Calculated properties

Sc4Co2NiZn (R-3m), +4.5% uniaxial strain along [1-100], other dimensions held by r2SCAN meta-GGA (remark: doubtful) => E_strained − E_unstrained 16.41 meV/atom
RbTe (rubidium telluride) (Pbam) by MS0 => mean atomic volume 41.5 Å^3/atom
LaPtGa2 (Cmcm) by GGA-PBEsol => mean atomic volume 20.7 Å^3/atom
VWZr2C4 (vanadium tungsten zirconium carbide) (R-3m) by r2SCAN meta-GGA => formation energy -0.63 eV/atom
In3Ga2NAs4 (Cm) by PET-OMAD-S (machine-learned potential) => mean atomic volume 23.0 Å^3/atom
double perovskite Sr2TiMoO6 (Fm-3m) by GGA-PBEsol => bulk modulus K 192 GPa
Ir-Ag-Cu-Co compound IrAgCu2Co4 (P3m1) by r2SCAN meta-GGA => crystal density 10.38 g/cc, mean nearest-neighbour distance 2.418 Å, unit-cell parameter a 4.013 Å, c 7.599 Å, mean radius of the first coordination shell around the cobalt site 2.711 Å
rutile-type tantalum dioxide, uniaxial [100] strain of +1.5% by r2SCAN meta-GGA => mean atomic volume 11.8 Å^3/atom; vs measured: unstrained TaO2 (I41/a): volume = 11.31 Å³/atom (diffraction)
Gd4Fe3CoSi4 (gadolinium iron cobalt silicide) (I-42m) by GGA-PBEsol => magnetic moment 2.41 μB/atom
yttrium oxytelluride (I4/mmm), +2% (110) biaxial strain, out-of-plane dimension fixed by EV93 (remark: doubtful) => CBM effective mass 1.59 m₀
yttrium tantalate (P-4m2) by SevenNet-0 (machine-learned potential) => minimum optical phonon frequency ω_min at the Γ point (imaginary modes negative) -133.0 cm-1
KAgC2N2 (R-3m), -3% uniaxial deformation along [1-100], cell otherwise fixed by TASK (remark: doubtful) => hole effective mass (harmonic mean over directions) 3.288 m₀
SOI2 (P21/m) by PBEsol+D3 (remark: doubtful) => hole effective mass (harmonic mean over directions) 1.824 m₀
C6Cl4S4 (P21/c) by r2SCAN+D3(BJ) => formation energy 0.10 eV/atom
LaMg5Ga2 (Immm) by r2SCAN meta-GGA => density of electronic states g(E) within roughly 0.2 eV on either side of the Fermi level 0.365 states/eV per atom
Fe-Ni-Ga compound FeNiGa2 (P4/mmm) by PBEsol+SOC => density of electronic states g(E) within roughly 0.2 eV on either side of the Fermi level 0.523 states/eV per atom
Mg4LaAl3 (P4/mmm) by HSE06 hybrid DFT => minimum optical phonon frequency ω_min at the Γ point (imaginary modes negative) 87.67 cm-1
Ag-Ni-Cu-Al compound Ag2NiCu2Al5 (Cm) by r2SCAN meta-GGA => crystal density 5.959 g/cc, mean nearest-neighbour distance 2.460 Å, unit-cell parameter a 12.30 Å, b 4.108 Å, c 7.175 Å, interaxial angle β in the conventional cell 124.5 degrees
In6N4PAs (P3m1) by SevenNet-0 (machine-learned potential) => minimum optical phonon frequency ω_min at the Γ point (imaginary modes negative) 13.34 cm-1
α-yttrium sulfide fluoride by GGA-PBEsol => mean atomic volume 15.7 Å^3/atom; vs measured: YSF (P63/mmc): volume = 19.88 Å³/atom (diffraction)
Zr2Ti2CrN5 (zirconium titanium chromium nitride) (Cm), ↑↑↓ by HSE06 hybrid DFT (remark: doubtful: it includes the strain energy of another functional's geometry) => magnetic energy difference ΔE vs. the FM-start calculation 41.65 meV per Cr atom
graţianite (MnBi2S4), ferromagnetic by r2SCAN meta-GGA => CBM effective mass 0.35 m₀
ordered InTe0.5Se0.25S0.25 (R3m), ε_biax = +1.5% in the (0001) plane by PET-OMat-S+D3(BJ) (machine-learned potential) => mean atomic volume 31.9 Å^3/atom
ZrTaCoSi2 (zirconium tantalum cobalt silicide) (I-4m2) by GGA-PBEsol => elastic stiffness constant C13 129.9 GPa, elastic stiffness constant C33 290.2 GPa, elastic stiffness constant C44 40.13 GPa, largest local spin magnetic moment μ_spin 1.025 Bohr magnetons, VRH Poisson's ratio 0.361, speed of sound (longitudinal, polycrystalline) 5.426 km s⁻¹